When an α′-CoFe(110) slab (film 6.0 angstroms in thickness) is calculated with r2SCAN, the DOS within ~0.2 eV of EF is 0.585 states/eV per atom, the degree of spin polarisation around EF is -49.72 % and the maximum local spin moment is 3.107 μ_B.

We ran PBE+D3(BJ) on neutral N at an interstitial site in B2 SrCd (32-atom supercell) and found that its DOS within ~0.4 eV of EF is 0.701 states/eV per atom.

When Ge at the Ga position in Fe3GaO6 (R3) (1 of 4 replaced) is calculated with PBE, the ΔE_sub is 0.54 eV.

When SiGe9 (Cm) is calculated with PBEsol, the unit-cell edge length a is 6.915 Å, the lattice constant b is 3.994 Å, the c-axis lattice parameter is 16.46 Å, the density ρ is 5.030 g/cm3, the ⟨dNN⟩ is 2.437 Å and the mean Si–neighbor distance (4 nearest neighbors) is 2.422 Å.

We ran HSE06 on V substituting for W (site 1 of 2) in MgZnW2O8 (P2) (1 in 8) and found that its computed widest DOS gap near the Fermi level EF is 3.282 eV, its computed highest occupied to lowest unoccupied eigenvalue gap is 0.211 eV, its cell spin magnetic moment is 1 μ_B and its maximum local spin moment is 0.289 μ_B.

When GdYIn2O6 (Cm) is calculated with SevenNet-0 (machine-learned potential), the enthalpy of formation is -2.49 eV per atom.

When the (100) surface of CoPd (Pmmn) (5.3 Å film) is calculated with PBEsol, the ⟨dNN⟩ is 2.414 Å, the film thickness measured between the outermost atomic centers is 4.022 Å and the shortest interatomic contact is 2.357 Å.

We ran r2SCAN on a 2D form of vanadium(III) oxychloride (VOCl) (Pmmn) (2-layer-thick film) and found that its magnetic moment per atom is 0.67 μ_B/atom.

When the (010) surface of FeCoNi (Imm2) (5.2 Å film) is calculated with LDA, the computed bandgap energy is 0.00 eV.

When CsCdBr3 (P63/mmc) is calculated with PBE, the atomic volume is 37.6 Å^3/atom. In experiments on CsCdBr3 (P63mc), the volume is 34.87 Å³/atom (293 K, diffraction).

We ran PBE+D3(BJ) on the (0001) surface of β-Si3N4 (P63/m) (7.3 Å film) and found that its IP is 5.72 eV.

We ran HSE06 on Al3InP4 (P-43m) and found that its computed bandgap energy is 2.53 eV.

When a Ga3AsSb2(100) slab (I-4m2) (film 4.2 angstroms in thickness) is calculated with PBE+D3(BJ), the computed bandgap energy is 0.76 eV.

When the (100) surface of Ni2GeSi (P21) (4.6 Å film) is calculated with PBEsol, the specific surface energy is 0.89 J/m².

We ran LDA on nantokite (copper(I) chloride) (remark: doubtful: it includes the strain energy of another functional's geometry) and found that its enthalpy of formation is -0.54 eV per atom. As measured, it has a formation enthalpy of -138 kJ/mol (298 K).

When a SnGe3(11-20) slab (P3m1) (4.2 Å film with H-terminated surfaces) is calculated with r2SCAN, the conduction band minimum below the vacuum level is 2.68 eV.

When LaY3O6 (Cm) is calculated with PBEsol, the atomic volume is 14.0 Å^3/atom.

When Rh2CoNiAl4 (P4/mmm) is calculated with LDA, the DOS within ~0.4 eV of EF is 0.478 states/eV per atom and the maximum local spin moment is 0.001 μ_B.

When the (11-20) surface of NiCu (P-6m2) (7.4 Å film) is calculated with PBEsol, the computed bandgap energy is 0.00 eV.

We ran WC on a NbVN2(11-20) slab (P3m1) (film 4.6 angstroms in thickness) and found that its workfunction is 3.45 eV.

We ran PBE on PdPt7GeSi7 (P1) (remark: doubtful: it includes the strain energy of another functional's geometry) and found that its excess enthalpy over a mechanical mixture of Pm Pt8GeSi7 and Pm Pd8GeSi7 is -2.386 meV per atom.

When neutral interstitial Si in Si4Ge3Sn (Pm) (+0.75% biaxial strain in the (100) plane of the ordered structure, 32-atom supercell, referenced to the pure elements) is calculated with PBEsol (remark: doubtful: it includes the strain energy of another functional's geometry), the formation enthalpy is 2.47 eV.

We ran PBEsol on the (001) surface of pyrite-type PtBi2 (Pa-3) (13.4 Å film) and found that its ⟨dNN⟩ is 2.734 Å, its film thickness measured between the outermost atomic centers is 11.52 Å and its shortest interatomic contact is 2.726 Å.

When a neutral Li vacancy (next to 3 Bi and 9 Li) in Li5Bi (R32) (24-atom cell) is calculated with PBE+D3(BJ), the DOS within ~0.4 eV of EF is 0.359 states/eV per atom.

We ran LDA on a neutral P vacancy (site 2 of 2) in Al6P5N (P31m) (36-atom supercell) (remark: doubtful) and found that its cell spin magnetic moment is 0.250 μ_B and its maximum local spin moment is 0.008 μ_B.

When O3-NaTiO2 is calculated with LAK, the DOS within ~0.4 eV of EF is 0.308 states/eV per atom.

When the (110) surface of RuNiGe2 (P4/mmm) (6.4 Å film) is calculated with PBEsol, the ⟨dNN⟩ is 2.504 Å, the film thickness measured between the outermost atomic centers is 4.505 Å and the shortest interatomic contact is 2.419 Å.

We ran PET-OMat-S (machine-learned potential) on InAlN2 (R-3m) and found that its K0 is 189 GPa.

When Hf at the Ti position in Zr3Ti2Si3 (P6_3/mcm) (with 25% hafnium) is calculated with r2SCAN, the DOS within ~0.4 eV of EF is 0.532 states/eV per atom.

We ran LDA on cubic gallium nitride and found that its computed widest DOS gap near the Fermi level EF is 1.703 eV and its computed highest occupied to lowest unoccupied eigenvalue gap is 1.703 eV. When GaN (F-43m) is measured, the band gap is 3.27 eV (zinc-blende, approximate value).

We ran PBEsol on the (10-10) surface of wurtzite ZnO (P63mc) (5.6 Å film) and found that its IP is 5.88 eV. In the lab, it shows an ionisation energy of 7.82 eV ((10-10) face).

We ran PBE on S at the I position in silver iodide (AgI) (I-4m2) (+3% biaxial strain in the (001) plane, 1/16 doping) (remark: doubtful) and found that its cell spin magnetic moment is 0.189 μ_B and its maximum local spin moment is 0.032 μ_B.